Formula	Symmetry	Case	lab value	Method	Cell volume per atom [Å^3/atom]
RbKBi2O4	C2	-	-	r2SCAN	20.3
chalcopyrite silver indium diselenide	I4̄2d, no. 122	-	volume = 27.27 Å³/atom (diffraction)	r2SCAN	28.1
ZrScLiO₄	Pmn2₁, no. 31	-	-	r2SCAN	11.9
TiCo2Pd	P4/mmm	-	-	r2SCAN	12.8
2H-aluminium phosphide	-	-	-	r2SCAN	20.6
HfRe2	P63/mmc	-	-	PBE	17.4
Be₂ScGdSi₂	P3̄m1, no. 164	-	-	r2SCAN	16.5
TiSrNa₂Se₄	Fddd, no. 70	-	-	PBE	27.9
YLiSi	P6₃/mmc, no. 194	-	-	r2SCAN	19.8
Ca₂Se₂O₇	P1̄, no. 2	-	-	r2SCANh	14.1
AlNb	Fd3̄m, no. 227	-	-	PBE	16.9
KAsTeO6	P312	-	-	r2SCANh	14.5
K₄O₄C	C2/m, no. 12	-	-	r2SCAN	18.6
W₂LiBO₈	Pnn2, no. 34	-	-	r2SCAN	11.9
C14 Re₂Gd	-	-	-	r2SCAN	18.8
Au₃RbCs₂	P3̄m1, no. 164	-	-	r2SCAN	46.0
CsFeSnSe3	Fmmm	-	-	r2SCAN+rVV10	30.5
Ni₄ScSi	Cmmm, no. 65	-	-	r2SCAN	12.5
CrBe₂LiO₄	R3m, no. 160	-	-	r2SCAN+U	7.8
Sn₂NiZr₆	P6̄2m, no. 189	-	-	r2SCAN	21.5
LuIr2B	P6222	-	-	PBE	15.5
SnSc₂B₂	P6̄m2, no. 187	spin polarization neglected	-	PBE	15.1
NaB3CN2	Cmcm	-	-	r2SCAN	11.2
dihafnium sulfide	P6₃/mmc, no. 194	-	-	r2SCAN	19.3